[Boltzmann equation in PET-MAD, on a structure that the potential relaxed and DFT didn't] Zn2SnGeP4 (I-4), temperature: 300: ratio of coherences' conductivity κ_C to total lattice thermal conductivity at 300 K (Boltzmann equation, machine-learned force field) = 0.27 %, relative contribution of four-phonon processes to the scattering of heat-carrying modes at 300 K, from the Boltzmann transport equation with a machine-learned potential = 9.6 %, phonon MFP at 50% of cumulative κ_L at 300 K from the Boltzmann transport equation with an MLIP = 345.0 nm, 300 K lattice thermal conductivity (LTC) along a from the Peierls–Boltzmann equation using a machine-learned potential = 31.40 W/m·K, lattice thermal conductivity κ_b at 300 K from BTE calculations with an ML potential = 31.40 W/m·K, c-axis lattice thermal conductivity at 300 K from the Boltzmann transport equation with a machine-learned potential = 30.09 W/m·K
[rev-vdW-DF2] GeS (Cmcm): average volume per atom = 20.2 Å³ per atom; vs lab value: GeS (Pnma): volume 20.48 Å³/atom (diffraction)
[strained cells' levels (r2SCAN, without spin-orbit coupling)] I2Zr (P63/mmc), temperature: 600, bands: hse06, carriers: electrons, doping: 19: deformation potential constant E_1 for electrons = 1.8 eV
[DFT-r2SCAN] Na4OPt2 (I4/mmm), (110) facet: workfunction = 2.07 eV
[DFT-HSE06] CsTiO(NO3)3 (P21): theoretical min. direct gap = 4.15 eV, theoretical band gap in the presence of spin-orbit coupling = 4.15 eV
[DFT-r2SCAN] Ti2O2N (P-3m1): formation energy from the elements = -2.64 eV/atom
[linear response in r2SCAN] Ni2ScSi (P63/mmc): electron-phonon coupling constant λ = 0.28
[QSGW with the vertex] ordered Ge0.25Si0.75 (I-42d): fundamental gap from vertex-corrected quasiparticle self-consistent GW = 1.29 eV, vertex-corrected QSGW direct band gap = 1.39 eV